Calculated properties

orthorhombic O5TeZr (Amm2, No. 38) by DFT-PBEsol -> atomic volume 14.5 Å³/atom
orthorhombic ordered LaAl1.5In0.5 (Pmm2, No. 25), -2% biaxial strain in the (001) plane by PET-OMAD-S (machine-learned potential) -> atomic volume 23.6 Å³/atom
cubic HfRh3 (Pm-3m, No. 221), at 20 GPa by DFT-PBEsol -> atomic volume 13.7 Å³/atom; vs experiment: HfRh3 (Pm-3m) at ambient pressure: volume 14.96 Å³/atom (diffraction)
trigonal Ge2NbSb (P3m1, No. 156) by r2SCAN+D3(BJ) -> atomic volume 24.3 Å³/atom
cubic lanthanum hexaboride (Pm-3m, No. 221) by WC -> atomic volume 10.1 Å³/atom; vs experiment: volume 10.26 Å³/atom (diffraction)
orthorhombic ordered InTe0.5S0.5 (Fmmm, No. 69), -1.6% biaxial strain in the (001) plane by DFT-PBEsol -> atomic volume 27.2 Å³/atom
hexagonal Ag3Bi2Ca3P (P-6, No. 174) by PET-OMat-S (machine-learned potential) -> atomic volume 24.7 Å³/atom
VMoN2 (P63/mmc) by DFT-PBE -> atomic volume 9.3 Å³/atom
tetragonal NaTaO3 (P4/mbm) by MACE-MPA-0+D3(BJ) (machine-learned potential) -> atomic volume 12.0 Å³/atom; vs experiment: NaTaO3 (Pnma): volume 12.54 Å³/atom (diffraction)
trigonal C7Ge5 (P3m1, No. 156), -2% biaxial strain in the (0001) plane by GFN1-xTB (tight binding) -> atomic volume 11.3 Å³/atom
orthorhombic HfO8TaTi2 (Pmmm, No. 47), -1% biaxial strain in the (001) plane by CHGNet 0.3.0 (machine-learned potential) -> atomic volume 11.5 Å³/atom
tetragonal CaFMgN (I-4m2, No. 119) by WC -> atomic volume 13.4 Å³/atom
monoclinic elemental silicon (C2/m, No. 12), +2.4% uniaxial strain along [100] by DFT-PBE -> atomic volume 21.6 Å³/atom; vs experiment: unstrained Si (Fd-3m): volume 20.02 Å³/atom (298 K, diffraction)
Ca2TiSnO6 (Pmm2) by DFT-PBE -> atomic volume 13.1 Å³/atom
hexagonal CoGeTi (P-62m, No. 189) by DFT-PBEsol -> atomic volume 13.3 Å³/atom
orthorhombic CMoSnTi (Pmm2, No. 25), at 1.5 GPa by SevenNet-l3i5 (machine-learned potential) -> atomic volume 17.5 Å³/atom